Computed values

When the (10-10) surface of wurtzite InP (P63mc) (7.3 Å film) is calculated with HSE06@PBE, the calculated minimum direct band gap is 1.765 eV. When InP (P63mc) is measured, the band gap is 1.42 eV (nanostructure, 300 K, photoluminescence). We ran PBE on the (10-10) surface of 6H-ZnS (P63mc) (11.1 Å film) and found that its ionization potential is 5.15 eV. Experimentally, ZnS (phase not stated) has an ionisation energy of 7.5 eV (photothreshold). When Au_Hg in Pt-Hg compound Pt3Hg (Pm-3m, No. 221) (1 of 8 replaced) is calculated with WC, the density of states within about 0.4 eV of the Fermi energy is 0.904 states/eV per atom. We ran BLYP on neutral Zn_Mg (site 3 of 3) in magnesium zinc oxide Mg2ZnO3 (P2/m, No. 10) (48 atoms per supercell, pure elements as reference) and found that its E_form is 3.14 eV. When ordered Si0.25Ge0.75O2 (Immm, No. 71) is calculated with HSE06, the calculated largest gap near EF is 4.270 eV and the calculated gap between the highest occupied and lowest unoccupied levels is 4.270 eV. When the (11-20) surface plane of gallium aluminum arsenide Ga2AlAs3 (P3m1, No. 156) (4.0 Å thick layer) is calculated with r2SCAN+D3(BJ), the ionization potential is 5.62 eV. We ran RPBE on the (11-20) surface plane of Li-Ir compound LiIr (P-6m2, No. 187) (5.3 Å thick layer) and found that its work function is 3.80 eV. When the SnGe2Se3 (11-20) surface (P3m1, No. 156) (8.0 Å thick layer) is calculated with HSE06, the ionization potential is 5.05 eV.